When GaS (R-3m) is calculated with HSE06+D3, the volume per atom is 22.1 Å³ per atom. Experimentally, GaS (P63/mmc) has a volume of 21.57 Å³/atom (diffraction).
We ran WC on VPO5 (P4_2/mbc, no. 135) (+2% axial strain in the [001] direction) (remark: doubtful) and found that its directional harmonic mean hole mass ⟨1/mh*⟩⁻¹ is 7.090 m₀.
We ran GGA-PBEsol on TiNbO4 (I-4m2, no. 119) (shear strain of +2.25% between the [100] and [001] directions) and found that its mean density of states in a window of roughly ±0.2 eV centred on EF is 0.628 states/eV per atom, its spin polarization around the Fermi energy is 52.29 %, its maximum local spin moment is 0.392 μB, its strain energy is 0.561 meV atom⁻¹ and its shear stress τ is 0.649 GPa.
We ran TPSS on Nb2Ti2BiSb (I4mm) and found that its mean density of states in a window of roughly ±0.2 eV centred on EF is 0.774 states/eV per atom.